First-principles data

- γ-Ni<sub>2</sub>O<sub>4</sub>Si: r2SCAN maximum local spin moment 1.661 μ_B; vs measured: Ni2O4Si (Pnma): ordered moment = 2.03 μB (for Ni, 2 K, neutron powder diffraction)
- BiSbSe<sub>2</sub>Te (space group C2/m), 2D sheet, 2 ML: vdW-DF-cx ionization energy 5.41 eV